Experiment gives NbCuCs2Se4 (Fddd) a = 5.804, b = 14.486, c = 25.418 Å (293 K, diffraction, on the paper's own axes). Calculations on orthorhombic NbCuCs2Se4 in Fddd with DFT-r2SCAN yield a unit cell dimension b of 14.746 Å and a lattice parameter c of 25.791 Å.
Experiment gives WO2 (P21/c) a = 5.557, b = 4.899 Å (single crystal, 104 K, synchrotron single-crystal X-ray diffraction, on the paper's own axes). With DFT-PBE, we obtain for monoclinic WO2 a unit cell dimension b of 4.937 Å, a lattice parameter c of 5.709 Å and a lattice angle β of 120.80 degrees.
Calculations on orthorhombic TiFe2O4 in Imma with DFT-PBEsol yield a unit cell dimension b of 5.964 Å and a lattice parameter c of 8.424 Å.
As measured, Cd3Cs2Te4 (Ibam) has a = 6.667, b = 13.01, c = 15.39 Å (diffraction, on the paper's own axes). With DFT-HSE06, we obtain for orthorhombic Cd3Cs2Te4 in Ibam a unit cell dimension b of 13.188 Å and a lattice parameter c of 15.800 Å.
With DFT-r2SCAN, we obtain for LuCd4O(BO3)3 in Cm a unit cell dimension b of 15.718 Å, a lattice parameter c of 3.449 Å and a lattice angle β of 99.68 degrees.
In the lab, WZnO4 (P2/c) shows a = 4.693, b = 5.721, c = 4.928 Å (diffraction, on the paper's own axes). Calculations on monoclinic WZnO4 with DFT-HSE06 yield a unit cell dimension b of 5.743 Å, a lattice parameter c of 4.909 Å and a lattice angle β of 90.78 degrees.
Measurements on K2AgVS4 (Fddd) find a = 5.807, b = 12.939, c = 22.296 Å (diffraction, on the paper's own axes). Calculations on K2AgVS4 in Fddd with DFT-PBE yield a unit cell dimension b of 13.250 Å and a lattice parameter c of 22.741 Å.
Calculations on triclinic InTlP2Se6 in P-1 with DFT-PBE (remark: it relaxed far from the starting structure) yield a unit cell dimension b of 8.327 Å, a lattice parameter c of 12.338 Å, a unit cell angle ∠(b, c) of 103.58 degrees, a lattice angle β of 94.29 degrees and an interaxial angle gamma of 107.59 degrees.
Experimentally, CrSrO4 (P21/c) has b = 7.375 Å (single crystal, single-crystal X-ray diffraction, on the paper's own axes). Calculations on monoclinic CrSrO4 with DFT-r2SCAN yield a unit cell dimension b of 7.393 Å and a lattice angle β of 126.54 degrees.
Experimentally, Cr3B4 (Immm) has a = 2.952, b = 2.986, c = 13.02 Å (diffraction, on the paper's own axes). Calculations on orthorhombic Cr3B4 in Immm with DFT-r2SCAN yield a unit cell dimension b of 3.063 Å and a lattice parameter c of 12.851 Å.
In the lab, ZnSiN2 (Pna21) shows a = 5.246, b = 6.28, c = 5.022 Å (powder XRD, on the paper's own axes). Calculations on orthorhombic ZnSiN2 in Pna2_1 with DFT-PBE yield a unit cell dimension b of 6.305 Å and a lattice parameter c of 5.069 Å.